Simulation summary

MgGeAs2 (I-42d, tetragonal), at 1.5 GPa by Hartree-Fock => lowest zone-center optical phonon frequency (negative if imaginary) 103.2 cm-1
GaAs (P42/mnm, tetragonal) by DFT (LDA) => volume per atom 23.6 Å³/atom [observed: GaAs (F-43m): volume 22.59 Å³/atom (diffraction)]
Ca3ZnN2O (P4/mmm, tetragonal) by hybrid DFT (HSE06) => E_form -1.35 eV per atom
SrMgCu2Ga2 (P-3m1, trigonal), on the lattice of SrMgAu2Ga2 by hybrid DFT (HSE06) => D(E) averaged from about 0.2 eV below to about 0.2 eV above E_F 0.346 states/eV per atom
Cs2HgSiSe4 (I-4, tetragonal) by hybrid DFT (HSE06) => volume per atom 34.3 Å³/atom
SrAg2SnSi (I4mm, tetragonal), on the lattice of SrMg2SnSi by DFT-PBEsol => ρ_ab (phonon-limited, 300 K) 23.09 μΩ cm, 300 K lattice-scattering resistivity along c 13.73 μΩ cm, electron-phonon coupling constant λ 0.393, electronic mean free path ℓ at 300 K 9.222 nm
CuCdAlS3 (Cm), +1% biaxial strain in the (001) plane by DFT (r2SCAN) => volume per atom 20.6 Å³/atom
MgTiCuZn (F-43m), at 15 GPa by hybrid DFT (HSE06) => D(E) averaged from about 0.2 eV below to about 0.2 eV above E_F 0.383 states/eV per atom, mean magnitude of the group velocity on the Fermi surface 5.829 10⁵ m/s